Simulation summary

Crystal & Symmetry & Case & Functional & Remark & Result & observed \\
\hline
ordered AlP0.5As0.5 & P-4m2 & +1% biaxial strain in the (001) plane & r²SCAN & - & conduction-band effective mass 0.29 m0 & - \\
intermetallic Au2BiSn & P-6m2 & - & AM05 & - & electronic density of states near the Fermi level (within about 0.2 eV) 0.449 states/eV per atom & - \\
fluorite-type LaH2 & Fm-3m & - & GGA-PBEsol & - & V/N 14.6 Å^3/atom & volume = 15.00 Å³/atom (diffraction) \\
HfSiC2 & P3m1 & - & PBEsol on HSE06 bands + spin-orbit coupling & - & electron mobility (directional average, 300 K) 570.3 cm²/(V s); in-plane (basal) electron mobility at 300 K 790.6 cm²/(V s); electron mobility parallel to c at 300 K 129.7 cm²/(V s); electron mobility along the stress direction at 300 K 790.6 cm²/(V s); mean electron mobility transverse to the applied stress at 300 K 460.2 cm²/(V s); hole mobility μh at 300 K (averaged over directions) 28.21 cm²/(V s) & - \\
magnesium metasilicate & R-3c & - & HSE06@PBE & - & computed band-gap energy 5.58 eV & MgSiO3 (enstatite, Pbca): band gap = 8.8 eV (300 K, normal-incidence specular reflectance) \\
half-Heusler titanium cobalt antimonide & - & - & r²SCAN & - & heat of formation -0.68 eV/atom & - \\
alpha-cristobalite silica & - & at 3 GPa & LAK & - & V/N 12.3 Å^3/atom & SiO2 (P41212) at ambient pressure: volume = 14.27 Å³/atom (diffraction) \\
BaScGeH & P-6m2 & - & LDA & - & lowest ω_opt(Γ) (< 0 if imaginary) 105.0 cm^-1 & - \\
A15 V3Si & Pm-3n & - & SCAN & doubtful: it includes the strain energy of another functional's geometry & heat of formation -0.48 eV/atom & formation enthalpy = -150.62 kJ/mol (298 K) \\
gallium aluminum arsenide (Ga2AlAs3) & P3m1 & - & PET-OMAD-S (machine-learned potential) & without LO-TO splitting & highest Γ-point phonon frequency 355 cm^-1 & - \\
zinc telluride & F-43m & -3.6% biaxial strain in the (001) plane & LAK & - & computed band-gap energy 1.82 eV & unstrained ZnTe (F-43m): band gap = 2.3 eV (300 K) \\
Na & Im-3m & +1.12% shear strain between [110] and [001] & GGA-PBEsol & - & electronic density of states near the Fermi level (within about 0.2 eV) 0.459 states/eV per atom; average Fermi velocity 10.70 10⁵ m/s; ħω_p (directional average) 6.039 eV; direction-averaged ρλ 13.93 10⁻¹⁶ Ω m²; E(ε) − E(0) 0.034 meV per atom; τ_shear 0.042 GPa & unstrained Na (Im-3m): plasma energy = 5.7 eV (Drude fit to optical data) \\
beryllium titanium silicide (BeTiSi) & P6_3/mmc & - & PET-OMAD-S (machine-learned potential) & - & isotropic shear modulus μ (Hill approximation) 80.60 GPa; E_Hill 199.4 GPa; C11 303.4 GPa; C12 44.09 GPa; C13 111.4 GPa; C33 113.3 GPa & - \\
B3N2P & I-4m2 & - & GGA-PBEsol & - & isotropic shear modulus μ (Hill approximation) 253.5 GPa; E_Hill 581.7 GPa; C11 613.1 GPa; C12 52.63 GPa; C13 144.4 GPa & - \\
K4I3F & Pm-3m & - & GGA-PBEsol & doubtful: the cell and its end members may not have kept one structure & alloy formation enthalpy from the Fm-3m parent compounds KI and KF 151.9 meV per atom & - \\
ordered Mg0.5Hg0.5S & P-4m2 & +1% biaxial strain in the (001) plane & HSE06@PBE & - & computed band-gap energy 2.12 eV & - \\
Cd2SSe & P-6m2 & - & r²SCAN & - & V/N 22.0 Å^3/atom & - \\
rock-salt lithium iodide & - & - & GGA-PBEsol & - & B0 23 GPa & bulk modulus = 17.1 GPa (NaCl structure, 298 K, adiabatic) \\
silicon carbide & P6_3/mmc & - & PET-OMat-S (machine-learned potential) & - & V/N 8.5 Å^3/atom & SiC (R3m): volume = 10.34 Å³/atom (diffraction) \\
zinc-blende gallium phosphide & - & -2.25% biaxial strain in the (001) plane & PBE0@PBE & - & computed Eg (direct) 3.634 eV & unstrained GaP (F-43m): smallest direct gap = 2.78 eV (298 K, at zone centre) \\
molybdenum germanide (MoGe) & P-6m2 & - & r²SCAN & - & V/N 15.8 Å^3/atom & - \\
strontium lead telluride (SrPb3Te4) & Pm-3m & - & SCAN & - & mh* (harmonic average over directions) 0.115 m0 & - \\
yttrium magnesium germanide (YMgGe) & P6_3/mmc & - & r²SCAN & - & mass density 4.772 g cm⁻³; average nearest-neighbor distance 2.840 Å; lattice parameter along the a axis 4.616 Å; length of lattice vector c 7.010 Å; Mg-site bond length averaged over the 3 nearest neighbours 2.665 Å & - \\
rock-salt lanthanum antimonide & Fm-3m & - & PET-OMAD-S (machine-learned potential) & - & V/N 34.1 Å^3/atom & volume = 34.35 Å³/atom (diffraction) \\
intermetallic TiAgIr2 & P4/mmm & - & LDA & - & computed band-gap energy 0.00 eV & - \\
cubic zirconium nitride & - & -1.5% biaxial strain in the (001) plane & GGA-PBEsol & - & room-temperature resistivity 10.2 μΩ cm & unstrained ZrN (rock-salt, Fm-3m): resistivity = 13.6 μΩ cm (bulk, approximate) \\
ordered Zr0.25Ti0.75N & Pm-3m & - & GGA-PBEsol & - & mass density 6.007 g cm⁻³; average nearest-neighbor distance 2.158 Å; lattice parameter along the a axis 4.316 Å; mean bond length at the Ti site for 6-fold coordination 2.158 Å; mean bond length at the Zr site for 6-fold coordination 2.158 Å & - \\
hcp zinc & P6_3/mmc & at 20 GPa & BLYP & - & V/N 13.2 Å^3/atom & Zn (P63/mmc) at ambient pressure: volume = 15.21 Å³/atom (diffraction) \\
niobium titanium carbide (Nb2TiC3) & P-3m1 & - & GGA-PBEsol & without LO-TO splitting & highest Γ-point phonon frequency 645 cm^-1 & - \\
fcc gold & - & +3% biaxial strain in the (110) plane & GGA-PBEsol & - & V/N 17.5 Å^3/atom & unstrained Au (Fm-3m): volume = 16.88 Å³/atom (293 K, diffraction) \\
ordered K0.75Na0.25I & Pm-3m & - & PET-OMAD-S (machine-learned potential) & - & B0 13 GPa & - \\
sodium zinc arsenide (NaZnAs) & P4/nmm & - & GGA-PBEsol & - & isotropic shear modulus μ (Hill approximation) 23.19 GPa; E_Hill 58.89 GPa; C11 101.5 GPa; C12 15.23 GPa; C13 21.36 GPa; C33 69.03 GPa & - \\